Calculated properties

Formula, Space group, System, measured, Method, Remark, Result
ordered Sn3Te0.5Se0.5, "Pmm2, #25", 2:2 superlattice, -, DFT-PBEsol, "doubtful: differences from other cells or methods may come from unequal k-meshes, smearings or other settings", density of states within about 0.4 eV of the Fermi energy 0.414 states/eV per atom
GaAgLiBa, "P2/m, #10", 1:1 superlattice, -, DFT-PBEsol, -, density of states within about 0.4 eV of the Fermi energy 0.613 states/eV per atom
CuO, "P4_2/mmc, #131", -, "CuO (C2/c): shear modulus = 47 GPa (polycrystal, measured elastic data extrapolated to full density), Young's modulus = 125 GPa (polycrystal, measured elastic data extrapolated to full density)", DFT (r2SCAN), -, density of states within about 0.4 eV of the Fermi energy 0.566 states/eV per atom; Hill-averaged shear modulus GH 24.16 GPa; Hill-averaged Young's modulus 69.12 GPa; elastic stiffness constant C11 228.2 GPa; elastic stiffness constant C12 88.14 GPa; elastic stiffness constant C13 139.2 GPa
AgAuIn4, P-3m1, 2 + 2 superlattice, -, DFT (r2SCAN), -, density of states within about 0.4 eV of the Fermi energy 0.342 states/eV per atom
Zn2CuPtLa, "P4/nmm, #129", -, -, mBEEF, -, density of states within about 0.4 eV of the Fermi energy 0.549 states/eV per atom
ZnAuLa2SiGe, "P-6m2, #187", 1:1 superlattice, -, r²SCAN+D3(BJ), -, density of states within about 0.4 eV of the Fermi energy 0.603 states/eV per atom
CrMn, "P4/nmm, #129", 4:4 superlattice, -, DFT (r2SCAN), -, density of states within about 0.4 eV of the Fermi energy 1.094 states/eV per atom
NbWSe2S2, "P-6m2, #187", 2:2 superlattice, -, rev-vdW-DF2, -, density of states within about 0.4 eV of the Fermi energy 0.485 states/eV per atom
ZrTiS2, Pmmn, 2 + 2 superlattice, -, DFT-PBEsol, -, density of states within about 0.4 eV of the Fermi energy 0.493 states/eV per atom
Nb3TaTiMo2, R3m, 1 + 1 superlattice, -, BEEF-vdW, -, density of states within about 0.4 eV of the Fermi energy 1.143 states/eV per atom
A15 Nb3Sb, -, -, -, OFR2, -, density of states within about 0.4 eV of the Fermi energy 0.728 states/eV per atom
SnTi3, "Cmcm, #63", -, -, WC, -, density of states within about 0.4 eV of the Fermi energy 1.167 states/eV per atom
IrIn2Sn2, Aea2, 1 + 1 superlattice, -, DFT (LDA), -, density of states within about 0.4 eV of the Fermi energy 0.478 states/eV per atom
MoVSe2Te2, "P3m1, #156", -, -, rev-vdW-DF2, -, density of states within about 0.4 eV of the Fermi energy 0.429 states/eV per atom; spin polarisation near the Fermi level -20.14 %; highest spin moment of any atom 0.791 Bohr magnetons
ordered Ba0.5Sr0.5AuSi, "P-6m2, #187", 1:1 superlattice, -, DFT-PBEsol, -, density of states within about 0.4 eV of the Fermi energy 0.611 states/eV per atom
CdAuSc2, "P4/mmm, #123", -, -, AM05, -, density of states within about 0.4 eV of the Fermi energy 0.929 states/eV per atom